First-principles data

r²SCAN+rVV10 gives iron germanium telluride [P6₃/mmc] a magnetization M of 1.17 Bohr magnetons per atom. Measurements on it find a saturation moment per atom of 0.7391 μB (2 K, vibrating-sample magnetometry). DFT-HSE06 gives Si incorporated on the Ge sublattice in YRu₂Ge₂ [I4/mmm] (1 of 10 replaced) a N(E) within ~0.4 eV of E_F of 0.362 states/eV per atom.